Calculated properties

Sc$_3$Cu (space group Pnma, No. 62), (0 1 0) surface plane, 4.3 Å thick
functional: EV93
work function: 2.74 eV

Al$_3$B$_2$P$_4$As (space group Cm, No. 8), (0 1 0) surface plane, 3.6 Å thick
functional: HSE06 hybrid DFT
average nearest-neighbor distance: 2.025 Å
film thickness (nucleus to nucleus): 2.510 Å
shortest interatomic contact: 1.866 Å

Fe$_2$ZnAl (space group P4/mmm, No. 123)
functional: HSE06 hybrid DFT
bulk modulus B: 113 GPa

Cd$_5$ZnO$_6$ (space group C2/m, No. 12)
functional: SevenNet-0 (machine-learned potential)
cell volume per atom: 13.1 A^3/atom

Fe$_3$Ni$_4$ (space group Immm, No. 71)
functional: DFT (PBEsol)
bulk modulus B: 213 GPa

LiNbO3-type ZnTiO$_3$, Cr substitutional on Zn, 1 in every 8 substituted
functional: DFT (PBEsol)
remark: doubtful: the cell isn't fully relaxed
computed widest band gap in the vicinity of the Fermi level: 1.337 eV
computed energy gap between occupied and unoccupied states: 0.000 eV
observed: undoped ZnTiO3 (R-3): band gap 3.1 eV

La$_2$PtPd (space group R$\bar{3}$m, No. 166), (11$\bar{2}$0) surface plane, 6.3 Å thick
functional: HISS
D(E) averaged from about 0.2 eV below to about 0.2 eV above E$_F$: 0.499 states/eV per atom

Ir$_2$PtNiAl$_4$ (space group P4mm, No. 99), Co substitutional on Ir (8-fold site), 1 in every 8 substituted
functional: r2SCAN meta-GGA
unit cell dimension a: 2.938 Å
unit cell dimension c: 12.18 Å
doped-site bond distance d$_{avg}$, averaged over the 8 nearest neighbours: 2.532 Å
per-atom volume change ΔV/V$_0$: -0.905 %

LiGaSi$_2$O$_6$ clinopyroxene (space group C2/c, No. 15)
functional: MACE-MPA-0 (machine-learned potential)
cell volume per atom: 10.6 A^3/atom
observed: volume 10.12 Å³/atom (298 K, diffraction)

CaTlSCl (space group R3m, No. 160), sheet, layer count 2
functional: r2SCAN+rVV10
average electron effective mass: 0.90 mₑ

LaAg$_2$CdIn (space group P4/mmm, No. 123)
functional: DFT (PBEsol)
enthalpy of formation: -0.24 eV/atom

Y$_2$RuNi (space group Fm$\bar{3}$m, No. 225), (1 1 0) surface plane, 7.1 Å thick
functional: HSE06 hybrid DFT
computed E$_{gap}$: 0.00 eV

NbS (space group P$\bar{3}$m1, No. 164), B substitutional on S, 1 in every 18 substituted
functional: r2SCAN+rVV10
remark: doubtful
substitution energy E$_{sub}$: 1.37 eV

Li$_4$UO$_5$ (space group I4/m, No. 87), (1 1 0) surface plane, 14.2 Å thick
functional: DFT (PBEsol)
EA: 3.39 eV

YNb$_2$Ge$_2$ (space group Fmmm, No. 69)
functional: PBEsol+DMFT
long-time d-shell moment in the paramagnet (maximum over sites): 0.067 μB
largest instantaneous d-shell moment m$_{inst}$: 1.713 μB
quasiparticle mass enhancement 1/Z: 1.068

HfPt$_3$Se$_8$ (space group C2/m, No. 12)
functional: r2SCAN meta-GGA
remark: doubtful: it includes the strain energy of another functional's geometry
enthalpy of formation: -0.69 eV/atom

rocksalt SrO, Lu substitutional on Sr, 1 in every 16 substituted
functional: HSE06 hybrid DFT
remark: doubtful: it includes the strain energy of another functional's geometry
substitution energy E$_{sub}$: 0.21 eV

AgAlSe2O8 (space group C2/m), In substituting for Al, 1 in 4
functional: r2SCAN meta-GGA
computed widest band gap in the vicinity of the Fermi level: 2.089 eV
computed energy gap between occupied and unoccupied states: 2.089 eV

Cr2RhN (space group R3m), (11-20) surface, 6.7 Å film
functional: r2SCAN meta-GGA
surface energy per unit area: 1.81 J/m2

CrAs$_2$ (space group Pnn2, No. 34), Se substitutional on As, 1 in every 24 substituted
functional: r2SCAN+rVV10
remark: doubtful: it includes the strain energy of another functional's geometry
substitution energy E$_{sub}$: -0.48 eV

SrMg$_2$SnSi (space group I4mm, No. 107)
functional: r2SCAN meta-GGA
D(E) averaged from about 0.2 eV below to about 0.2 eV above E$_F$: 0.278 states/eV per atom

PdNiGe (space group P4/nmm, No. 129), In substitutional on Pd, doped with 25% indium
functional: DFT-LDA
D(E) averaged from about 0.4 eV below to about 0.4 eV above E$_F$: 0.488 states/eV per atom

FrCuO2 (space group Cmcm), (100) surface, 5.5 Å film
functional: r2SCAN meta-GGA
surface energy per unit area: 0.15 J/m2

Nb$_2$Mo$_3$S$_7$Se$_3$ (space group Cm, No. 8)
functional: SOGGA
computed E$_{gap}$: 0.00 eV